| Compound | Space group | Case | Functional | Remark | Result | experimental value |
|---|---|---|---|---|---|---|
| Al1 Co4 Si4 | P4/mmm, No. 123 | - | GGA-PBE | - | formation energy -0.24 eV per atom | - |
| cubic perovskite barium stannate | - | -1% uniaxial strain along [001] | PBE+SOC | - | computed lowest direct band-gap energy E_dir 0.863 eV | unstrained BaSnO3 (cubic perovskite, Pm-3m): smallest direct gap = 3.5 eV (approximate) |
| Sn2S3Se | Imm2 | +0.75% biaxial strain in the (001) plane | HSE06@PBE | - | computed E_gap 1.50 eV | - |
| arsenic triselenide (As2Se3) | - | sheet | GGA-PBE | - | valence band maximum below the vacuum level 5.16 eV | - |
| MnRu2NiAl4 | Cmmm | - | SevenNet-l3i5 (machine-learned potential) | - | bulk modulus B 164 GPa | - |
| ordered RuGe0.5Si0.5 | P2_1, No. 4 | - | GGA-PBEsol | without LO-TO splitting | maximum zone-center phonon frequency (no LO-TO splitting) 426 1/cm | - |
| O8 Ru1 Ti1 W2 | Pm, No. 6 | +1.5% biaxial strain in the (001) plane, other dimensions held | GGA-PBE | - | computed E_gap 0.00 eV | - |
| Br1 Mg2 P1 | - | sheet | WC | doubtful | valence band maximum below the vacuum level 4.40 eV | - |
| O4 Ti1 V1 | Cmmm, No. 65 | on the lattice of HfVO4 | GGA-PBE | - | computed E_gap 0.00 eV | - |
| SnSi2 | Cm | - | GFN1-xTB (tight binding) | - | bulk modulus B 75 GPa | - |
| ordered Mg0.5Zn0.5Se | P6_3mc, No. 186 | - | HSE06@PBE | - | computed E_gap 2.48 eV | - |
| alpha-cristobalite silica | - | - | r²SCAN | - | average volume per atom 14.3 Å3/atom | volume = 14.36 Å³/atom (301 K, diffraction) |
| zirconium pentatelluride (ZrTe5) | Cmcm, No. 63 | - | PBE+D3(BJ) | - | average volume per atom 32.1 Å3/atom | - |
| CoPdSbAs | Pmm2 | -2.4% biaxial strain in the (001) plane | GGA-PBEsol | - | computed E_gap 0.00 eV | - |
| Hf1 S1 Se1 | - | sheet | GGA-PBEsol | - | valence band maximum below the vacuum level 5.67 eV | - |
| N2 Ta1 V1 | P3m1, No. 156 | -3% uniaxial strain along [0001] | GGA-PBEsol | - | average volume per atom 11.0 Å3/atom | - |
| ordered AlP0.5Sb0.5 | R3m, No. 160 | -0.8% biaxial strain in the (0001) plane | GGA-PBE | - | total energy per atom referenced to zero strain 1.390 meV/atom; ⟨σ_∥⟩ (tension positive) -1.112 GPa | - |
| zirconium digermanide (ZrGe2) | Cmcm, No. 63 | - | MACE-MPA-0 (machine-learned potential) | - | average volume per atom 18.2 Å3/atom | volume = 17.78 Å³/atom (diffraction) |
| tetragonal BaNi2As2 | I4/mmm, No. 139 | +1.5% uniaxial strain along [001] | GGA-PBEsol | - | density of electronic states g(E) within roughly 0.2 eV on either side of the Fermi level 0.788 states/eV per atom; total energy per atom referenced to zero strain 0.506 meV/atom; uniaxial stress (tension positive) 0.490 GPa | - |
| gamma titanium aluminide | - | - | PET-OMAD-S (machine-learned potential) | without LO-TO splitting | maximum zone-center phonon frequency (no LO-TO splitting) 304 1/cm | - |
| ScTaO4 | Cmc21 | - | r²SCAN | doubtful: it includes the strain energy of another functional's geometry | formation energy -3.36 eV per atom | - |
| I4 Pb1 Zn1 | P3m1, No. 156 | - | GGA-PBEsol | - | m_e* 0.45 m_0 | - |
| HgZnSSe | R3m | - | optB88-vdW | - | formation energy -0.58 eV per atom | - |
| ferroelectric orthorhombic hafnium oxide | - | - | GGA-PBE | - | ρ_calc 10.22 g/cm3 | HfO2 (phase not stated): density = 10.01 g/cm³ |